Crystal & Symmetry & Case & experimental value & Theory & Remark & Result \\
\hline
Ga$_{4}$PAs$_{3}$ & R3m, no. 160 & +1% biaxial strain in the (0001) plane & Ga4PAs3 (alloy, F-43m): band gap 1.72 eV (film, photoluminescence) & r2SCAN+D4 & - & theoretical band gap 0.78 eV \\
HfPbSi$_{2}$O$_{8}$ & Imm2, no. 44 & at 5 GPa & - & DFT-PBEsol & - & electron effective mass 0.29 m_e \\
Sr$_{3}$TiRuO$_{7}$ & I4mm, no. 107 & - & - & DFT-PBEsol & doubtful & largest spin moment on one atom 0.208 μB \\
Li$_{4}$ScNbN$_{4}$ & P2/m, no. 10 & -1% uniaxial strain along [100] & - & DFT-PBEsol & - & volume 9.3 Å³/atom \\
K$_{4}$MgNi$_{3}$F$_{12}$ & Im$\bar{3}$m, no. 229 & - & - & DFT-r2SCAN & - & largest spin moment on one atom 1.760 μB \\
Ir$_{2}$Si & P6$_{3}$/mmc, no. 194 & at 5 GPa & - & DFT (LDA) & - & density of states within about 0.2 eV of the Fermi level 0.464 states/eV per atom \\
LaNaTa$_{2}$O$_{7}$ & I$\bar{4}$m2, no. 119 & - & - & SevenNet-l3i5 (machine-learned potential) & - & volume 15.1 Å³/atom \\
HfSeTe & - & sheet, +2% biaxial strain in its plane & - & DFT-PBE & - & electron affinity 4.69 eV \\
RuNbO$_{4}$ & Cmmm, no. 65 & - & - & DFT-PBEsol & - & density of states within about 0.2 eV of the Fermi level 0.682 states/eV per atom; shear modulus (Hill average) 79.09 GPa; Young's modulus (Hill average) 215.3 GPa; Poisson's ratio (Hill average) 0.361; longitudinal speed of sound in a polycrystal 7.491 km/s; transverse speed of sound in a polycrystal 3.496 km/s \\
NiCu$_{3}$ & R$\bar{3}$m, no. 166 & +2% biaxial strain in the (0001) plane & - & CHGNet 0.3.0 (machine-learned potential) & - & volume 11.8 Å³/atom \\
Y$_{2}$LuScO$_{6}$ & P$\bar{6}$m2, no. 187 & - & - & DFT-HSE06 & - & theoretical band gap 4.88 eV \\
Mg$_{3}$ZnO$_{4}$ & Pm$\bar{3}$m, no. 221 & at 20 GPa & - & GW (G0W0 from PBE) & - & theoretical band gap 5.25 eV \\
Nb$_{5}$N$_{6}$ & P6$_{3}$/mcm, no. 193 & -2.4% biaxial strain in the (10-10) plane & unstrained Nb5N6 (P63/mcm): volume 11.02 Å³/atom (diffraction) & DFT-PBE & - & volume 10.8 Å³/atom \\
InAlPSb & Pmm2 & +3% shear strain between [010] and [100] & - & DFT-HSE06 & - & theoretical band gap 0.73 eV \\
Ti$_{2}$GaAl & Cmmm, no. 65 & +1.5% uniaxial strain along [010] & - & PET-OMat-S (machine-learned potential) & - & lowest optical phonon at the zone centre (negative if imaginary) 123.3 cm⁻¹ \\
Hf$_{2}$TiVO$_{8}$ & Cm, no. 8 & - & - & DFT-r2SCAN & - & shortest distance from O to its first shell of neighbours 1.666 Å; longest distance from O to its first shell of neighbours 2.511 Å \\
NbMoS$_{3}$Se & - & two-dimensional crystal & - & GFN1-xTB (tight binding) & - & density of states within about 0.2 eV of the Fermi level 0.837 states/eV per atom \\
SnGe3 & P3m1 & +4.5% shear strain between [1-100] and [11-20] & - & GFN1-xTB (tight binding) & - & energy relative to the unstrained cell 3.560 meV/atom; shear stress 0.984 GPa \\
CuInSn & Cm, no. 8 & - & - & DFT-PBEsol & - & formation energy 0.02 eV/atom \\
Ba$_{2}$NbZrO$_{6}$ & P4/mmm, no. 123 & - & - & SevenNet-0 (machine-learned potential) & without LO-TO splitting & highest zone-center phonon 583 cm-1 \\
rock-salt europium(II) sulfide & - & - & - & TPSS & - & mean Fermi velocity 1.413 10⁵ m/s; largest spin moment on one atom 6.402 μB \\
MgZn2O3 & Cmc21 & +1.5% biaxial strain in the (001) plane & - & DFT (LDA) & - & electron effective mass 0.23 m_e \\
Mg$_{3}$PAs & Pmm2, no. 25 & -1.5% biaxial strain in the (010) plane & - & DFT-PBEsol & - & longest distance from As to its first shell of neighbours 2.693 Å; strain normal to the (010) plane 0.829 % \\
Sn2SSe3 & P3m1 & - & - & mBJ & - & hole mass (harmonic mean over directions) 0.794 m_e \\
Li$_{2}$LaGa & Fm$\bar{3}$m, no. 225 & - & - & DFT-r2SCAN & - & formation energy -0.31 eV/atom \\
BaSrTiRuO$_{6}$ & P4mm, no. 99 & - & - & LAK & - & density of states within about 0.2 eV of the Fermi level 0.126 states/eV per atom \\
ScIn$_{2}$GaO$_{6}$ & R3, no. 146 & +3% biaxial strain in the (0001) plane & - & DFT-HSE06 & - & theoretical band gap 3.39 eV \\
CoAgAl2 & P4/mmm & -1% uniaxial strain along [001] & - & DFT (LDA) & - & magnetic moment 0.07 μB/atom \\
LiAuCl2 & P3m1 & - & - & DFT-PBE & without LO-TO splitting & highest zone-center phonon 333 cm-1 \\
ZrPtS$_{4}$ & P2/m, no. 10 & +1% uniaxial strain along [001] & - & MACE-MPA-0+D3(BJ) (machine-learned potential) & - & volume 20.4 Å³/atom \\
WMo3S8 & Pmm2 & +1% biaxial strain in the (010) plane & - & HSE06@PBE & - & theoretical band gap 1.28 eV \\
MnFeGaAs & P2$_{1}$, no. 4 & +2.25% biaxial strain in the (010) plane & - & PET-OMat-S (machine-learned potential) & - & energy relative to the unstrained cell 8.405 meV/atom; mean in-plane stress, positive in tension 4.418 GPa \\